DFT (r2SCAN) gives SnSc2Sm2SiO (No. 12) (remark: 4f moments left out) a largest local moment of 0.19 Bohr magnetons, a net magnetization of 0.12 T, an absolute spin polarisation at the Fermi level of 0.00 % and a min(E_non-FM) − EFM of 5 meV per magnetic atom.
r²SCAN+rVV10 predicts that In3BiTe4(1 0 5) (No. 139) has a specific surface energy of 0.4 J m⁻².
DFT (r2SCAN) gives the (100) surface of ScPtAs (F-43m) a vacuum work function of 4.1 eV.
DFT (r2SCAN) predicts that Zr9N10 (No. 194) has a density ρ of 6.87 g/cm³, a formation energy with respect to competing phases of 56 meV/atom, a crystal binding energy relative to isolated atoms of 7.06 eV/atom and a Fermi-level density of states of 0.09 per eV per atom.
DFT (r2SCAN) gives C40 TiSi2 (No. 180) a G of 128 GPa and a Young's modulus E of 299 GPa. In experiments on TiSi2 (Fddd), the shear modulus is 116.9 GPa (single crystal, Hill average of Nakamura's measured elastic constants) and the Young's modulus is 250 GPa.
DFT (r2SCAN) predicts that Hg2Mg2Ag2Tl3LiS10(5 0 1) (No. 21) has a specific surface energy of 0.4 J m⁻².
DFT (r2SCAN) gives HgCu3TeI3 (No. 160) a G of 14 GPa and a Young's modulus E of 36 GPa.
DFT (r2SCAN) predicts that Tm(3 1 1) (No. 225) has a vacuum work function of 3.1 eV. When Tm (hcp, P63/mmc) is measured, the work function is 3.12 eV (thermionic).
hybrid DFT (HSE06) gives BaO2 (Pa-3) a theoretical smallest direct gap of 4.42 eV.
r²SCAN, with faces that a learned potential relaxed and DFT didn't predicts that YSF (P63/mmc) has a formation energy of a 5 nm nanoparticle from MLIP-relaxed slabs (no DFT relaxation) of -3.171 eV/atom.
r²SCAN+rVV10 predicts that Zr2InAsTe2 (No. 164) has a G of 34 GPa and a Young's modulus E of 86 GPa.
hybrid DFT (HSE06) predicts that Ca2NaRbI6 (No. 12) has a theoretical Eg of 4.7 eV.
DFT (r2SCAN) gives ZnCu2NiSb2(0 1 2) (No. 24) a r2SCAN energy change on adsorption of H2 without dissociation of -0.11 eV.
r²SCAN+U+rVV10 predicts that CrSiF6 (No. 2) has a density ρ of 3.58 g/cm³ and a formation energy with respect to competing phases of -30 meV/atom.
r²SCAN+U+rVV10 predicts that W2Tl2O7 (No. 14) has a density ρ of 8.96 g/cm³ and a formation energy with respect to competing phases of -41 meV/atom.
DFT (r2SCAN) gives Nb6ScMgLiO11(0001) (No. 156) (remark: may be polar) a specific surface energy of 1.6 J m⁻².
DFT (r2SCAN) gives AlMoSi(0 1 0) (No. 43) a specific surface energy of 2.2 J m⁻².
DFT (r2SCAN) predicts that Ca2Sb2O5 (No. 11) has a bulk modulus K of 34 GPa.
r²SCAN+rVV10 predicts that IrSiTe3 (No. 162) has a density ρ of 7.26 g/cm³, a formation energy with respect to competing phases of 112 meV/atom and a crystal binding energy relative to isolated atoms of 4.20 eV/atom.
DFT (r2SCAN) predicts that a neutral vacant O site (Va_O) in pyrochlore Hf2Gd2O7 (μ_O at the O-rich limit) has an energy of formation of 5.9 eV.
hybrid DFT (HSE06) predicts that Sr16Ge3As2Te7 (No. 1) has a theoretical smallest direct gap of 1.60 eV and a theoretical band-gap energy (incl. SOC) of 1.53 eV.
r²SCAN+D4 predicts that GaLa6Te5 (No. 164) has a volume per atom of 34 Å³/atom.
DFT (r2SCAN) predicts that ZrYb4N4(2 0 -1) (No. 10) has a specific surface energy of 1.6 J m⁻².
the study of a defect (r²SCAN, against HSE06's band edges, with one trapped carrier's self-interaction removed) gives H at an interstitial site (H_i) in Pd3Tl2S4 (No. 69) a ΔEf of the defect at midgap under optimal growth conditions for its formation of 0.93 eV.